DFT results

Q: What does DFT (PBE) give for Sn3PO4F3 (space group R3) (-1% biaxial strain in the (0001) plane)?
A: The V/N is 18.5 Å³ per atom.
In experiments on unstrained Sn3PO4F3 (R3), the volume is 17.34 Å³/atom (diffraction).

Task: estimate the DFT-LDA result for cubic tin (space group Pm-3m).
Answer: V/N 27.0 Å³ per atom
When Sn (I41/amd) is measured, the volume is 27.05 Å³/atom (diffraction).